Simulation summary

rhombohedral BTO, -1.6% equibiaxial strain in (11-20) | PBEsol | V/N 12.4 Å³ per atom; vs lab value: unstrained BaTiO3 (R3m): volume 12.83 Å³/atom (diffraction)
magnesium germanium phosphide (MgGeP2) (P-4m2), -1.5% uniaxial deformation along [100] | HSE03 | calculated E_g^dir 0.854 eV | strain-induced change in total energy 1.940 meV/atom | uniaxial tensile stress (negative in compression) -1.825 GPa; vs lab value: unstrained MgGeP2 (sphalerite, F-43m): band gap 2.0 eV
Sn3WS6Se2 (P3m1) | rVV10 | elastic stiffness c33 38.61 GPa | elastic stiffness c44 8.68 GPa | Poisson's ratio (Voigt–Reuss–Hill average) 0.274
Pd2AuInSn (P3m1) | HSE06 | calculated band gap E_g 0.00 eV
Cd3Sn3Se5Te (P3m1) | PBEsol | ΔE_f -0.32 eV atom⁻¹
SnWS3Se (P3m1) | rev-vdW-DF2 | V/N 21.4 Å³ per atom
ZrMo2SiC4 (P3m1) | PBEsol | density of states within about 0.2 eV of the Fermi energy 0.336 states/eV per atom
Hf2Ru (P4/mmm) | r2SCAN | resistivity ρ at 300 K 32.1 μΩ·cm
Al2S2Se (Immm) | mTASK | electron effective mass 0.48 m_e
ordered Hf0.5Zr0.5Al2 (F-43m) | LDA | V/N 16.7 Å³ per atom
W3TiCN3 (P4mm) | r2SCAN | V/N 10.2 Å³ per atom
SiSn (P63mc), -0.5% biaxial strain in the (0001) plane | MACE-MPA-0 (machine-learned potential) | V/N 27.2 Å³ per atom
ScHfAl4 (F-43m) | PBEsol | ΔE_f -0.47 eV atom⁻¹
β-oxalic acid (C2H2O4), under 3 GPa | HSE06+D3(BJ) | calculated band gap E_g 4.97 eV
elpasolite K2LiAlH6, under 1.5 GPa | LDA | V/N 10.5 Å³ per atom
SrInAlTe4 (P4/nbm) | HSE06 | calculated band gap E_g 1.49 eV
chalcopyrite beryllium silicon nitride | AFQMC | atomization energy per atom 5.898 eV atom⁻¹
Mg2AuGaSe4 (I-42m), under 2 GPa | PET-OMat-S+D3(BJ) (machine-learned potential) | V/N 24.3 Å³ per atom
Si3C (P-3m1) | r2SCAN | cell length a 3.404 Å | unit cell dimension c 11.73 Å | crystal density 2.715 g cm⁻³ | average distance from each atom to its closest neighbor 2.024 Å | d_min(C–first shell) 1.912 Å | maximum first-shell bond length around carbon 2.041 Å
Ti2Mo (C2/m) | PBEsol+DMFT | long-time d-shell moment in the paramagnet (maximum over sites) 0.173 Bohr magnetons | largest instantaneous d-electron local moment 1.743 Bohr magnetons | QP mass enhancement 1.171
ordered Sc0.2Al0.8N (I-4m2) | PBEsol | signed birefringence (n_ε − n_ω) 0.015
In2AlP2As (I-4m2), under 2 GPa | r2SCAN (remark: without LO-TO splitting) | highest phonon wavenumber at q = 0 (without LO–TO splitting) 413 cm^-1
scandium tantalate (ScTaO4) (I41/a) | MACE-MPA-0 (machine-learned potential) (remark: doubtful: the cell is unstable against strain in DFT) | elastic stiffness c11 -395.4 GPa | elastic stiffness c12 854.7 GPa | elastic stiffness c13 52.96 GPa | elastic stiffness c33 194.5 GPa | elastic stiffness c44 -49.19 GPa
HfCoPt2 (P4/mmm) | PBEsol+DMFT | calculated band gap E_g 0.00 eV